W2SeTe3, sheet by PBEsol (remark: doubtful) => ionisation energy 4.95 eV
tetragonal BiYO2Te (I4mm), ε_[100] = +0.8%, uniaxial by PBE+D3(BJ) => static relative permittivity 50.5
trigonal ordered Cd0.25Zn0.75Se0.25Te0.75 (P3m1), at 3 gigapascals by PET-OMat-S (machine-learned potential) => atomic volume 27.9 Å³ per atom
W3MoS4Se4 (P3m1), -3% biaxial strain in the (0001) plane by PBE+D3(BJ) => lattice parameter a 3.116 Å, cell parameter along the c axis 25.14 Å, volumetric mass density 8.574 g/cm³, average nearest-neighbor distance 2.442 Å, smallest first-neighbour distance of sulfur 2.384 Å, distance from sulfur to the furthest atom in its first coordination sphere 2.401 Å
AgLiCl2 (R-3m) by PBEsol => ΔH_f -1.13 eV atom⁻¹
monoclinic RuNbN2 (P2/m) by PBE => electronic DOS in a window of about ±0.4 eV centered on the Fermi energy 0.412 states/eV per atom
trigonal La2YLuO6 (P3m1), +1.5% axial strain along [11-20] at fixed cross-section by revPBE (remark: doubtful) => effective mass of electrons 1.84 m_0
InScN2 (R3m) by LDA => calculated E_g 1.21 eV
Co2GaAlO5 (P63/mmc) by PBE+U => maximum atom-resolved spin moment 2.690 Bohr magnetons
orthorhombic Hf2MoVO8 (Cmm2) by PBE (remark: doubtful: the average over energy may be far from the value at the Fermi level itself, and can even change the other way) => electronic DOS in a window of about ±0.4 eV centered on the Fermi energy 0.310 states/eV per atom, degree of spin polarisation around E_F 88.62 %
Ti2CrN3 (P-3m1) by PET-OMat-S (machine-learned potential) (remark: without LO-TO splitting) => maximum zone-center phonon frequency (no LO-TO splitting) 557 cm⁻¹
cubic ordered Mg0.75Zn0.25S (Pm-3m) by PBEsol+D3(BJ) => G_Hill 59.73 GPa, Young's modulus E in the Hill approximation 146.2 GPa, C11 176.2 GPa, C12 44.25 GPa, C44 55.90 GPa, Poisson's ratio (Voigt–Reuss–Hill average) 0.224
GaI3O9 (P63) by r²SCAN => calculated E_g 3.70 eV; vs experimental value: optical gap = 3.94 eV (at an unstated temperature, by optical measurement)
indium monoselenide, sheet by HSE06 => electron affinity χ 3.37 eV
tetragonal BZrN2Cl (I-4m2) by GW (G₀W₀@PBE) => calculated E_g 3.85 eV
alpha-quartz-type carbon dioxide by PBEsol => lowest ω_opt(Γ) (< 0 if imaginary) 197.7 cm⁻¹, mean electronic dielectric constant ε_∞ 3.485, orientationally averaged refractive index in the long-wavelength limit 1.867, birefringence (n_e − n_o) 0.047; vs experimental value: CO2 (cubic): refractive index = 1.4 (at 589 nm, solid CO2)
tetragonal Rb3NbO8 (I-42m) by HSE06@PBE => calculated minimum direct energy gap 5.245 eV
orthorhombic Ba2CaTi3O9 (Amm2), (001) in-plane biaxial strain of +0.75% by MACE-MPA-0+D3(BJ) (machine-learned potential) => total energy per atom referenced to zero strain 1.493 meV per atom, average in-plane stress (tensile positive) 2.498 GPa
trigonal Ti3Nb3Al2C4 (P-3m1), (0001) in-plane biaxial strain of -1% by r²SCAN => electronic DOS in a window of about ±0.4 eV centered on the Fermi energy 0.287 states/eV per atom, total energy per atom referenced to zero strain 3.560 meV per atom, average in-plane stress (tensile positive) -4.296 GPa
trigonal titanium(IV) sulfide (P-3m1) by PBE+D3(BJ) => atomic volume 17.9 Å³ per atom; vs experimental value: volume = 18.96 Å³/atom (diffraction)
rhombohedral ordered LuGa0.5Al0.5O3 (R3) by PBE => atomic volume 11.2 Å³ per atom
monoclinic Nb4TaVC2N4 (Cm), ε_[100] = +2%, uniaxial by r²SCAN => lattice parameter a 6.027 Å, unit-cell parameter b 5.658 Å, cell parameter along the c axis 7.760 Å, volumetric mass density 8.746 g/cm³, average nearest-neighbor distance 2.208 Å, smallest first-neighbour distance of tantalum 2.215 Å
CsAuAgCl3 (Ama2), +3.6% biaxial strain in the (001) plane by BLYP => effective mass of electrons 0.87 m_0
monoclinic VWO5 (Cc) by SevenNet-l3i5 (machine-learned potential) => lowest ω_opt(Γ) (< 0 if imaginary) 87.80 cm⁻¹
Ru2CoNi (P2/m) by PBEsol => magnetic moment per atom 0.34 μB/atom
hexagonal YAgO2 (P6_3/mmc), (0001) in-plane biaxial strain of +2.4% by PET-OMAD-S+D3(BJ) (machine-learned potential) => atomic volume 16.3 Å³ per atom
rhombohedral ordered InTe0.25Se0.25S0.5 (R3m) by LDA => calculated minimum direct energy gap 0.149 eV
MgZnO2 (Cmmm), +1.6% biaxial strain in the (001) plane, other dimensions held by HSE06@PBE => calculated minimum direct energy gap 3.600 eV; vs experimental value: MgZnO2 (alloy, P63mc): band gap = 4.5 eV (film)
rhombohedral lithium aluminum selenide (R3m) by PBE => effective mass of electrons 0.18 m_0
rutile stannic oxide (P4_2/mnm), +1.5% axial strain along [100] at fixed cross-section by HSE06 => calculated minimum direct energy gap 2.681 eV; vs experimental value: unstrained SnO2 (rutile, P42/mnm): band gap = 3.7 eV
In2BPSb2 (P3m1) by PBEsol+D3(BJ) => electronic DOS in a window of about ±0.2 eV centered on the Fermi energy 0.158 states/eV per atom
TiSSe, sheet by HSE03 => calculated E_g 0.00 eV